DFT results

1. Al2ZnO4 spinel: SCAN V/N 9 Å3/atom; vs experiment: volume = 9.44 Å³/atom (diffraction)
2. zircon-type ScPO4 (I41/amd): PBEsol V/N 10 Å3/atom; vs experiment: volume = 10.50 Å³/atom (diffraction)
3. rutile NiF2: vdW-DF2 V/N 12 Å3/atom; vs experiment: volume = 11.12 Å³/atom (diffraction)
4. Bi2CdS4 (C2/m): r2SCAN+D3 V/N 24 Å3/atom
5. orthorhombic As2O5: PBEsol V/N 12 Å3/atom; vs experiment: volume = 12.07 Å³/atom (diffraction)
6. Al2MnO4 spinel (Fd-3m, No. 227): vdW-DF2 V/N 10 Å3/atom
7. jamesonite (FePb4Sb6S14): LDA V/N 22 Å3/atom; vs experiment: volume = 23.81 Å³/atom (diffraction)
8. titanite-type CaSi2O5 (C2/c): HSEsol V/N 10 Å3/atom; vs experiment: volume = 10.00 Å³/atom (diffraction)
9. TaTlS3 (Pnma, No. 62): optB86b-vdW V/N 23 Å3/atom; vs experiment: volume = 22.97 Å³/atom (diffraction)
10. Mo2Bi2O9 (P2_1/c, No. 14): rev-vdW-DF2 V/N 15 Å3/atom; vs experiment: volume = 14.81 Å³/atom (diffraction)
11. rocksalt HfC: HSE06+D3 V/N 12 Å3/atom
12. AlSc2 (P6_3/mmc, No. 194): revPBE+D3 V/N 20 Å3/atom
13. galena (PbS): PBE0 V/N 27 Å3/atom; vs experiment: volume = 25.86 Å³/atom (120 K, diffraction)
14. red bronze Mo3KO9 (C2/m, No. 12): B3LYP V/N 15 Å3/atom; vs experiment: volume = 13.59 Å³/atom (diffraction)
15. lawrencite (FeCl2): PBE+D3 (remark: D3 may have made this false) V/N 21 Å3/atom; vs experiment: volume = 21.91 Å³/atom (diffraction)
16. α-GeS: MACE-MPA-0 (a learned potential that was trained on PBE), at its own relaxed structure and not DFT's V/N 22 Å3/atom; vs experiment: volume = 20.48 Å³/atom (diffraction)
17. lillianite (Bi2Pb3S6): PBEsol V/N 25 Å3/atom; vs experiment: volume = 25.89 Å³/atom (diffraction)
18. IrS2 (Pnma, No. 62): LAK V/N 17 Å3/atom; vs experiment: volume = 16.54 Å³/atom (diffraction)
19. cubic MnKCs2F6: r2SCAN+D3 V/N 18 Å3/atom
20. orthorhombic ScGdO3: PBE V/N 13 Å3/atom; vs experiment: volume = 12.47 Å³/atom (diffraction)
21. SnAu2K2S4 (P-1, No. 2): PBEsol V/N 27 Å3/atom; vs experiment: volume = 26.85 Å³/atom (diffraction)
22. calcium ferrite-type In2SrO4: BLYP V/N 14 Å3/atom; vs experiment: volume = 13.10 Å³/atom (diffraction)
23. monoclinic Ga2Se3: PBEsol V/N 24 Å3/atom; vs experiment: volume = 24.56 Å³/atom (diffraction)
24. Cr3C2 (Pnma, No. 62): r2SCAN+D3 V/N 9 Å3/atom; vs experiment: volume = 8.98 Å³/atom (diffraction)